Computed values

* Al1 B1 Ge3 O12 Si1 Tl2 [I-4]: r2SCAN average volume per atom 14.7 Å³ per atom
* PbC2NH8I2Br [P1]: optB86b-vdW density ρ 3.94 g/cc, energy relative to competing phases 48 meV/atom
* Ge1 Ir1 Pd1 [Pnma]: r2SCAN density ρ 13.72 g/cc, energy relative to competing phases 61 meV/atom, E_coh 5.35 eV atom⁻¹, electronic density of states at the Fermi level N(EF) 0.55 per eV per atom
* K1 O6 Sc1 Ti2 [R-3]: PBE0 average volume per atom 15.3 Å³ per atom
* (10-13) Ga1 Mo3 Na1 O8 surface [P6_3mc]: r2SCAN+U (remark: may be polar) surface energy γ 1.26 J/m2
* Co3 Ta1 [P6_3/mmc]: r2SCAN average volume per atom 11.9 Å³ per atom [expt.: Co3 Ta1 (Pm-3m): volume 12.36 Å³/atom (diffraction)]
* Bi3 Sb4 [R-3m]: r2SCAN+D4 total magnetic moment per atom 0.00 μB/atom
* zirconium monoboride [R-3m]: r2SCAN density ρ 6.09 g/cc, energy relative to competing phases 35 meV/atom, E_coh 6.70 eV atom⁻¹, electronic density of states at the Fermi level N(EF) 0.30 per eV per atom [expt.: ZrB (NaCl type, Fm-3m): density 6.7 g/cm³ (X-ray)]
* Ga3 In1 Mg4 N8 Sr2 [P2/m]: r2SCAN calculated VBM–CBM gap 1.81 eV
* Nb2 O6 V1 [P4_2/mnm]: r2SCAN+U maximum on-site magnetic moment 2.04 Bohr magnetons, magnetization 0.00 T, FM stabilisation energy against the most favourable competing order -13 meV per magnetic atom
* 2H-CuAlO2 [P63/mmc], temperature: 300, grain: 20: r2SCAN+U maximum directional κL at 300 K from the r2SCAN+U phonon Boltzmann transport equation 76.71 W/mK, r2SCAN+U BTE mean phonon thermal conductivity at 300 K neglecting phonon-isotope scattering 63.55 W/mK, four-phonon scattering fraction for heat-carrying modes at 300 K from the Boltzmann transport equation with r2SCAN+U 9.3 %, r2SCAN+U BTE phonon MFP at 50% thermal conductivity accumulation at 300 K 68.9 nm, a-axis lattice thermal conductivity κ_lat at 300 K (r2SCAN+U, phonon BTE) 55.41 W/mK, r2SCAN+U phonon thermal conductivity in the b direction at 300 K from the Boltzmann transport equation 55.41 W/mK [expt.: CuAlO2 (delafossite, R-3m): thermal conductivity 3.5 W/(m K) (298 K, bulk material)]
* Mn1 O1 Sb1 Sm1 [P4/nmm]: Boltzmann equation in r2SCAN (remark: without scattering by spins) κL,max/κL,min (r2SCAN, 300 K) 2.5, κ_lat along the lowest-conductivity axis (T = 300 K, r²SCAN) 2.90 W/mK, average lattice thermal conductivity at 300 K from the Boltzmann transport equation with r2SCAN 5.85 W/mK
* Co4 Zn9 [I-43m]: r2SCAN, quasi-harmonic to first order αV/3 at 300 K (r2SCAN) 15.8 ppm/K, mean linear CTE (300–1000 K, r2SCAN) 16.4 ppm/K, average Grüneisen parameter at 300 K (r2SCAN) 1.78, αV BT (300 K, r²SCAN) 5.40 MPa/K
* CeInNSe2 [R-3m], carriers: electrons: HSE06 with spin-orbit coupling where it matters, at 300 K electron density-of-states effective mass (HSE06) 8.20 m0
* Co4 Ga1 Li1 O8 [P2_13]: r2SCAN+U density ρ 5.66 g/cc, energy relative to competing phases 62 meV/atom
* (112) magnesium germanium diphosphide surface [P-4m2]: r2SCAN surface energy γ 0.71 J/m2